DFT results

We ran HSE06 on diamond-cubic Ge and found that its calculated lowest direct bandgap is 0.388 eV.

We ran WC on YScInN3 in Imm2 and found that its calculated lowest direct bandgap is 1.462 eV.

When Ga2TeSe in P-6m2 is calculated with GW (G0W0 from PBE), the calculated lowest direct bandgap is 0.841 eV. In the lab, GaTe0.5Se0.5 (alloy, monoclinic, C2/m) shows a band gap of 1.8 eV (nanostructure, photoluminescence).

We ran HSEsol on L21 TiFe2Sn ([001], [110] shear strain component = +3.38%) and found that its calculated lowest direct bandgap is 1.420 eV.